{"formula": "ZnO", "sg": "P6_3/m", "xc": "HSE06", "theoretical smallest direct gap [eV]": 2.722, "experiment": "ZnO (P63mc): band gap = 3.34 eV"}
{"formula": "Al7P2Bi3Sb2", "sg": "R3m", "xc": "HSE06", "theoretical smallest direct gap [eV]": 0.179}
{"formula": "MgZn2SeTe2", "sg": "Imm2", "case": "+4.5% shear strain between [100] and [010]", "xc": "HSE06", "theoretical smallest direct gap [eV]": 2.496}
{"formula": "chalcopyrite AgGaSe2", "case": "uniaxial ε_[110] = +2.4%, ε_⊥ = 0", "xc": "GLLB-SC", "theoretical smallest direct gap [eV]": 1.062, "experiment": "unstrained AgGaSe2 (I-42d): band gap = 1.8 eV"}
{"formula": "Pb4SSe2Te", "sg": "P2/m", "case": "+0.8% isotropic strain within the (001) plane", "xc": "vdW-DF-cx", "theoretical smallest direct gap [eV]": 0.209}
{"formula": "kesterite Cu2ZnSnSe4", "sg": "I-4", "case": "-1% uniaxial strain along [001]", "xc": "HSE06", "theoretical smallest direct gap [eV]": 0.765, "experiment": "unstrained Cu2ZnSnSe4 (tetragonal, I-4): band gap = 1.0 eV"}
{"formula": "AgTl3P2Se2", "sg": "P-4m2", "case": "at the lattice parameters of AgIn3P2Se2", "xc": "SOGGA11-X", "remark": "doubtful: the run may have ended in a false, metastable or unconverged electronic or spin state", "theoretical smallest direct gap [eV]": 0.750}
{"formula": "Hf2N2S", "sg": "P-3m1", "case": "at 6 GPa", "xc": "HSEsol", "theoretical smallest direct gap [eV]": 2.909}
{"formula": "MgCdZn2S4", "sg": "Cm", "case": "+1.6% isotropic strain within the (001) plane", "xc": "HISS", "theoretical smallest direct gap [eV]": 3.536}
{"formula": "CsRbSn2O3", "sg": "R-3m", "case": "-2.4% isotropic strain within the (10-10) plane", "xc": "r2SCAN+D3(BJ)", "theoretical smallest direct gap [eV]": 1.207}
{"formula": "MgHgSi2Sb4", "sg": "I-4", "xc": "HSE12s", "theoretical smallest direct gap [eV]": 0.892}
{"formula": "hexagonal Y2O3", "sg": "P-3m1", "case": "+1.5% [1-100] uniaxial strain", "xc": "HSE06", "theoretical smallest direct gap [eV]": 5.929, "experiment": "unstrained Y2O3 (Ia-3): band gap = 5.6 eV (approximate value)"}
{"formula": "MgScNO", "sg": "P4/mmm", "case": "+1.2% [001] uniaxial strain", "xc": "HSE06", "theoretical smallest direct gap [eV]": 1.972}
{"formula": "HgCdZn2Se4", "sg": "Pmm2", "xc": "HSE06", "theoretical smallest direct gap [eV]": 1.270}
{"formula": "Sc4AlN5", "sg": "I4/m", "xc": "HSE06", "theoretical smallest direct gap [eV]": 2.259}
{"formula": "CdGa2SiAs4", "sg": "I-42m", "xc": "r2SCAN", "theoretical smallest direct gap [eV]": 0.800}
{"formula": "CsSiSe3", "sg": "P-1", "xc": "r2SCAN+D3(BJ)", "theoretical smallest direct gap [eV]": 1.937}
{"formula": "Pb3SnO6", "sg": "R-3", "case": "+2% [11-20] uniaxial strain", "xc": "r2SCAN", "theoretical smallest direct gap [eV]": 1.712}
{"formula": "Ba4Ge2SeS7", "sg": "P1", "case": "at the lattice parameters of Ba4Si2SeS7", "xc": "PBEsol+D3(BJ)", "theoretical smallest direct gap [eV]": 2.235}
{"formula": "Cd4Hg3S6Se", "sg": "R3m", "case": "under 4 GPa", "xc": "HSE06", "theoretical smallest direct gap [eV]": 0.756}
{"formula": "AlSiP", "sg": "P3m1", "xc": "DD-PBE0", "theoretical smallest direct gap [eV]": 2.518}
{"formula": "LiZnSO4F", "sg": "C2/c", "xc": "r2SCAN", "theoretical smallest direct gap [eV]": 5.490}
{"formula": "2H delafossite CuGaO2", "xc": "HSE06", "theoretical smallest direct gap [eV]": 3.815, "experiment": "CuGaO2 (Pna21): band gap = 1.47 eV (powder, diffuse reflectance absorption edge)"}
{"formula": "Be3Cd5S8", "sg": "R3m", "xc": "MS-B86bl", "theoretical smallest direct gap [eV]": 2.026}
{"formula": "TlSb2O4Br", "sg": "P4/mmm", "xc": "r2SCAN", "theoretical smallest direct gap [eV]": 2.087}
{"formula": "LaSb2O4Cl", "sg": "P4/mmm", "xc": "r2SCAN", "theoretical smallest direct gap [eV]": 1.942}
{"formula": "ZnSiN2", "sg": "I-42d", "case": "-1% isotropic strain within the (110) plane", "xc": "PBEsol", "theoretical smallest direct gap [eV]": 3.300}
{"formula": "CdSiF6", "sg": "R-3", "case": "-1% isotropic strain within the (10-10) plane", "xc": "DD-PBE0", "theoretical smallest direct gap [eV]": 11.61}
{"formula": "SnPS3", "sg": "R-3", "xc": "HSE06", "theoretical smallest direct gap [eV]": 2.379}
{"formula": "Ba2CaH6", "sg": "P-3m1", "xc": "DD-PBE0", "theoretical smallest direct gap [eV]": 4.053}
{"formula": "PdTeO4", "sg": "C2/c", "xc": "HSE06", "theoretical smallest direct gap [eV]": 2.104}
{"formula": "Sc2SiGeSe6", "sg": "R3", "case": "-4.5% isotropic strain within the (0001) plane", "xc": "r2SCAN+D3(BJ)", "theoretical smallest direct gap [eV]": 1.435}